DFT results

At the r²SCAN level, double perovskite Cs2NaScF6 shows a static dielectric constant of 7.0. At the PBEsol with the coupling to phonons level, Ti2B2N (R-3m, no. 166) shows a Sommerfeld coefficient γ of 7.23 mJ/(mol K²). At the r2SCAN+rVV10 level, Ba2ZnGeSi2 (Imm2, no. 44) shows a volume of 26.0 Å³ per atom. According to HSE, WSI4 (I4, no. 79) has a calculated band gap of 1.23 eV. According to r²SCAN, KIO3 (R3c, no. 161) has a volume of 17.8 Å³ per atom. In experiments on KIO3 (P1), the volume is 17.76 Å³/atom (diffraction). According to r²SCAN, MgTaN2 (P63/mmc, no. 194) has a volume of 10.4 Å³ per atom. According to vdW-DF3-opt2, RbRhP (P4/nmm, no. 129) has a formation energy of -0.62 eV per atom. At the r2SCAN, from the optical spectrum level, NbOsB3 (Cmcm) shows a plasma energy of the free electrons of 4.73 eV. At the r²SCAN level, BaGaO(BO3) (P3, no. 143) shows a formation energy of -2.62 eV per atom. At the GGA-PBEsol level, Os2Be3Si (C2, no. 5) shows a net magnetic moment of 0.00 μB per atom. According to r²SCAN, K2LiNbO4 (Amm2) has a density of 3.25 g/cm³, an energy above competing phases of 140 meV/atom and a cohesive energy of 4.97 eV/atom. At the r2SCAN+rVV10 level, Y2GeCl2 (R-3m, no. 166) shows a calculated band gap of 0.27 eV. At the HSE06+D3 level, ThNBr (P4/nmm) shows a volume of 20.1 Å³ per atom. At the r2SCAN+rVV10 level, CsCl-type KF shows a net magnetic moment of 0.00 μB per atom. According to r²SCAN, vysotskite (PdS) has a density of 6.61 g/cm³ and a cohesive energy of 3.99 eV/atom. Experimentally, it has a density of 6.7 g/cm³ (tetragonal, 298 K) and a cohesive energy of 724 kJ/mol (heats of formation). According to r²SCAN, MoH2 (P63mc, no. 186) has a highest vibration at Γ, without the longitudinal shift of 1501 cm⁻¹, a lowest optical vibration of 181 cm⁻¹ and a frequency of H in step with its own copies of 1193 cm⁻¹. At the r²SCAN level, TlBiMo2O8 (Pccm, no. 49) shows a calculated band gap of 2.57 eV. According to r²SCAN, La4Pt2Au (I-42d, no. 122) has a spin polarisation of the current, negative for the minority spin of 0.0 %, a lowest plasma frequency of any direction of 1.57 eV, a highest plasma frequency of any direction of 1.75 eV, a resistivity times mean free path of 29.9 10⁻¹⁶ Ω m², a resistivity times mean free path, along the best axis of 29.0 10⁻¹⁶ Ω m² and a resistivity times mean free path, along the worst axis of 32.1 10⁻¹⁶ Ω m². According to a learned potential, harmonic, on a structure that the potential relaxed and DFT didn't, Pb2SnF6 (P4/nmm) has a lowest optical phonon at Γ (negative if imaginary) by a learned potential of -52 cm⁻¹, a highest phonon at Γ without the LO shift by a learned potential of 445 cm⁻¹, a lowest phonon among the waves that double the cell (negative if imaginary) by a learned potential of -76 cm⁻¹, a most imaginary phonon (negative, or 0 if there is none) by a learned potential of -76 cm⁻¹ and a top of the phonon spectrum by a learned potential of 483 cm⁻¹. At the r²SCAN level, AlB2-type ScB2 shows a plasma energy in r2SCAN of 5.57 eV, a resistivity at 300 K of a square wire 8 nm wide in r2SCAN of 20.0 μΩ cm, a phonon-limited resistivity at 77 K by Ziman's formula in r2SCAN of 0.22 μΩ cm, a rise of the phonon-limited resistivity with temperature at 300 K in r2SCAN of 0.56 % per K, a Drude lifetime of the electrons at 300 K in r2SCAN of 18.1 fs and a ratio of the highest to the lowest resistivity by direction of 1.11. At the r2SCAN+rVV10 level, MgIn2F4 (I4/mmm, no. 139) shows a volume of 16.0 Å³ per atom. According to HSE, cubic BAs (F-43m) has a volume of 13.6 Å³ per atom. In the lab, BAs (F-43m) shows a volume of 13.63 Å³/atom (diffraction). At the r²SCAN level, TiAl3-type NbGa3 shows a net magnetic moment of 0.00 μB per atom. At the r2SCAN+rVV10, for the best-conducting or the mean polarisation level, CaAc2Te7 (Pmmn, no. 59) shows an energy of the lowest plasmon for the best-conducting or the mean polarisation of 2.41 eV.